{"compound": "InGaAl₃As₅", "space_group": "Cm, monoclinic", "method": "HSE06", "calculated largest energy gap near the Fermi level [eV]": 1.917, "calculated occupied-unoccupied gap [eV]": 1.917}
{"compound": "LiO", "space_group": "C2/m, monoclinic", "system": "point defect Na_{Li}, 1 in every 24 substituted", "method": "PBEsol", "calculated largest energy gap near the Fermi level [eV]": 2.661, "calculated occupied-unoccupied gap [eV]": 2.661, "lab value": "undoped LiO (P63/mmc): optical gap 3.0 eV (powder, 295 K, UV/Vis diffuse reflectance)"}